Simulation summary

We ran r²SCAN on WSiC2 in P63mc (remark: without LO-TO splitting) and found that its top optical phonon is 783 cm⁻¹.
When Pd4GeGa in P-6m2 is calculated with MACE-MPA-0 (machine-learned potential) (remark: without LO-TO splitting), the top optical phonon is 210 cm⁻¹.
We ran SevenNet-l3i5 (machine-learned potential) on RuNi3GeSi3 in Pm (remark: without LO-TO splitting) and found that its top optical phonon is 393 cm⁻¹.
We ran PBE on ordered Na0.5Li0.5ScTe2 in P4/mmm (remark: without LO-TO splitting) and found that its top optical phonon is 246 cm⁻¹.
We ran PBEsol on a freestanding sheet of gallium selenide (GaSe) (remark: without LO-TO splitting) and found that its top optical phonon is 306 cm⁻¹.
We ran PBEsol on wurtzite GaN in P63mc (on the lattice of AlN) (remark: without LO-TO splitting) and found that its top optical phonon is 756 cm⁻¹. Experimentally, unstrained GaN (P63mc) has a highest zone-centre phonon of 692 cm⁻¹ (300 K, inelastic x-ray scattering).
When GaNbS4 in P2/m is calculated with PBE+D3(BJ) (remark: without LO-TO splitting), the top optical phonon is 352 cm⁻¹.
When lithium chromate (Li2CrO4) in Cmcm is calculated with r²SCAN (remark: without LO-TO splitting), the top optical phonon is 971 cm⁻¹.
When a freestanding sheet of rhodium dioxide (RhO2) is calculated with PBEsol (remark: without LO-TO splitting), the top optical phonon is 559 cm⁻¹.
We ran PBE on LaBiLu2O6 in P-3m1 (remark: without LO-TO splitting) and found that its top optical phonon is 567 cm⁻¹.
When ordered Ga0.75Al0.25P in P3m1 (uniaxial [0001] strain of -1%) is calculated with PBEsol (remark: without LO-TO splitting), the top optical phonon is 449 cm⁻¹.
When zinc-blende gallium arsenide (uniaxial [110] strain of +1.6%) is calculated with rSCAN (remark: without LO-TO splitting), the top optical phonon is 272 cm⁻¹. In experiments on unstrained GaAs (F-43m), the highest zone-centre phonon is 269 cm⁻¹ (far-infrared ellipsometry).